{"formula": "trigonal ordered Mg0.25Zn0.75S0.5Se0.5", "sg": "P3m1", "case": "-2.25% [0001] uniaxial strain", "xc": "PBE+D3", "volume [Å³/atom]": 22}
{"formula": "trigonal ordered Cd0.25Zn0.75O", "sg": "P3m1", "xc": "HSE06@PBE", "calculated band gap [eV]": 1.7, "measured": "Cd0.25Zn0.75O (alloy, P63mc): band gap = 2.46 eV (film, near-band-edge luminescence)"}